DFT results

Compound; Space group; Case; Functional; Remark; Result; measured
CdIn2SnO6; R3; Cd_In^{0} (site 2 of 2), 30-atom host supercell, chemical potentials taken from the elemental phases; DFT-r2SCAN; -; formation energy 3.18 eV; -
LiLaRhSi2; F222; -; DFT-r2SCAN; -; Debye temperature from elastic constants 392.1 K; -
NbTaGe2Sb2; P4mm; -; DFT-HSE06; -; calculated bandgap 0.00 eV; -
CoVO4; Cmcm; As substituting for O (2-fold site), 1 in 24; r2SCANh; -; "calculated widest gap in the density of states around E_F 1.942 eV; calculated energy gap between occupied and unoccupied states 1.942 eV; total magnetic moment per cell 9 Bohr magnetons; maximum local spin moment 2.665 Bohr magnetons"; -
TaW3Mo2N6; Cm; -; DFT-PBEsol; -; average DOS within approximately ±0.4 eV of the Fermi level 0.476 states/eV per atom; -
Zr3GeSi; C2/m; V_Zr^{0} (next to 4 Ge and 2 Si), 30-atom host supercell, chemical potentials taken from the elemental phases; DFT-HSE06; doubtful: it includes the strain energy of another functional's geometry; formation energy 4.26 eV; -
Cd3S2Se; Immm; V_Cd^{0} (site 2 of 2), 30-atom host supercell, chemical potentials taken from the elemental phases; DFT-HSE06; doubtful: it includes the strain energy of another functional's geometry; formation energy 3.44 eV; -
Ba4Au5Ge3; Cm; V_Au^{0} (next to 3 Ge), 36-atom host supercell; DFT-r2SCAN; -; average DOS within approximately ±0.4 eV of the Fermi level 0.386 states/eV per atom; -
La4Ag6CuNi; Fmm2; -; DFT-HSE06; -; average DOS within approximately ±0.4 eV of the Fermi level 0.590 states/eV per atom; -
La4PdAg3; P4/mmm; Cd_Pd, 1/4 substitution; DFT-PBEsol; -; average DOS within approximately ±0.4 eV of the Fermi level 0.967 states/eV per atom; -
Ti2Se3; P-31c; V_Ti^{0} (site 2 of 3), 40-atom host supercell; OFR2; -; average DOS within approximately ±0.4 eV of the Fermi level 0.653 states/eV per atom; -
Mg2MnGaN4 (010) surface; Pmn2_1; thickness t = 11.4 Å; DFT-PBEsol; -; magnetic moment per atom 0.25 μB per atom; -
Ta3Mo (100) surface; Pmma; thickness t = 9.2 Å; SCAN+rVV10; -; E_vac − E_F 4.84 eV; -
Au3TaS4; P-43m; -; DFT-r2SCAN; -; ΔE_f -0.40 eV atom⁻¹; -
ScAg3Zn2; P63/mmc; -; DFT-PBEsol; -; ΔE_f -0.18 eV atom⁻¹; -
ZrCuGeAs (100) surface; P4/nmm; thickness t = 9.2 Å; DFT-r2SCAN; -; average DOS within approximately ±0.2 eV of the Fermi level 0.379 states/eV per atom; -
HfZrTiS6; Cm; 2D slab, thickness of 2 layers; HSE12s; doubtful: the run may have ended in a false, metastable or unconverged electronic or spin state; calculated lowest direct band-gap energy E_dir 1.550 eV; -
Ca2In2Bi3; C2/m; -; DFT-HSE06; doubtful: it includes the strain energy of another functional's geometry; ΔE_f -0.47 eV atom⁻¹; -
LaSO (110) surface; Cmce; thickness t = 10.7 Å; r2SCAN+D4; -; calculated bandgap 2.21 eV; LaSO (Cmce): optical gap 2.56 eV (the onset of absorption within the sulphur pairs, at an unstated temperature, by diffuse reflectance, on a powder)
Po4S5O3; P-43m; -; rSCAN; doubtful: it includes the strain energy of another functional's geometry; mixing energy relative to PoO2 and PoS2 in the Fm-3m structure 314.3 meV atom⁻¹; -
Ga2Al3N5; R3m; Ge substituting for Al (site 1 of 3), 1 in 21; LAK; -; "calculated widest gap in the density of states around E_F 3.650 eV; calculated energy gap between occupied and unoccupied states 0.000 eV"; Al0.6Ga0.4N (alloy, wurtzite, P63mc): band gap 4.72 eV (film, 295 K, optical transmission)
Ag4GaSn; C2/m; Sn_i^{0}, 24-atom host supercell, chemical potentials taken from the elemental phases; DFT-HSE06; doubtful: it includes the strain energy of another functional's geometry; formation energy 1.47 eV; -
Cu2ZnSnSSe3; P1; Pb substituting for Sn, 1 in 4; r2SCAN+rVV10; -; substitution energy E_sub 0.64 eV; -
MoNi5; P-62m; -; mBEEF; -; average DOS within approximately ±0.2 eV of the Fermi level 1.111 states/eV per atom; -